Measurements on unstrained CdTe (F-43m) find a volume of 34.01 Å³/atom (diffraction). Calculations on cubic CdTe (space group F-43m) (-1.5% (001) biaxial strain) with PBEsol yield a V/N of 33.5 Å3/atom.